Simulation summary

compound, symmetry, measured, method, formation enthalpy [eV/atom]
KFe3O6·2H2O, "P1, no. 1", -, r2SCAN+U, -1.34
Li2Tl2SnTe4, "Fmm2, no. 42", -, r2SCAN+rVV10, -0.58
SrCaMn2O6, "P21/m, no. 11", -, r2SCAN+U, -2.51
GeAs4Te7, P-3m1, -, rev-vdW-DF2, -0.02
SrCaHf2O6, "Imm2, no. 44", -, r2SCAN0, -3.67
SiOTe, "R-3, no. 148", -, DFT (PBE), -1.30
TlAuSe3, C2/c, -, vdW-DF3-opt2, -0.09
LiSbO3, "C2/m, no. 12", -, DFT (PBE), -1.65
Nb2PtC, P63/mmc, -, DFT (r2SCAN), -0.60
Li8CeC, "C2/m, no. 12", -, DFT (r2SCAN), -0.02
KCrSnS4, "Pm, no. 6", -, DFT (r2SCAN), -1.00
Th2CS2, "P-3m1, no. 164", -, r2SCAN+rVV10, -1.34
BaSnMo2O6, R3m, -, DFT (r2SCAN), -2.10
Pt3Si, Pm-3m, Pt3Si (phase not stated): formation enthalpy = -210.9 kJ/mol, DFT (r2SCAN), -0.31
Ca2BeN2, "Ibam, no. 72", -, r2SCAN+rVV10, -1.07
Mo2Te3S, "Cm, no. 8", -, r2SCAN+D4, -0.37
CeMn2Ni3, "Cmmm, no. 65", -, DFT (r2SCAN), -0.25
SeOBr2, "Cm, no. 8", SeOBr2 (phase not stated): formation enthalpy = -140 kJ/mol (298.15 K), r2SCAN+D4, -0.33
FeTi3S6, "P-31c, no. 163", -, DFT (r2SCAN), -1.40
K4IrO3Te, P42/mmc, -, DFT (r2SCAN), -1.17
Fe2HfGe, Fm-3m, -, DFT (r2SCAN), -0.14
RbLiTe, P4/nmm, -, DFT (PBE), -1.07
Cs3Mg2F7, I4/mmm, -, DFT (r2SCAN), -3.40
Li2EuYO4, "P21, no. 4", -, DFT (r2SCAN), -2.91
LaBeO, Cmcm, -, vdW-DF3-opt2, -1.99
CsCuVSe3, "Cmc21, no. 36", -, DFT (r2SCAN), -0.92
Na3Ba2V2Se8, P-4, -, DFT (r2SCAN), -1.33
SrCaSi2N4, "Pc, no. 7", -, DFT (r2SCAN), -1.40
NiMnS2, R3m, -, r2SCAN+rVV10, -0.71
Ra2IrO5, "P4/mmm, no. 123", -, DFT (r2SCAN), -1.92
RbOCN, Ima2, -, DFT (r2SCAN), -1.08
CsCl-type YCu, -, "formation enthalpy = -39 kJ/mol, or -0.2 eV/atom", DFT (r2SCAN), -0.22